Benchmark for lead-tin yellow type I (Pb2SnO4) (P42/mbc)

Lattice constant a. In the lab it is 8.74 Å (PbPb2O4 type), 8.738 Å (tetragonal), 8.72 Å (Pb3O4 type) and 8.728 Å (tetragonal description, ambient phase, single crystal, single-crystal X-ray diffraction). Calculations give 8.924 Å with PBE.

Lattice constant c. In the lab it is 6.3 Å (powder) and 6.31 Å (PbPb2O4 type). Calculations give 6.481 Å with PBE.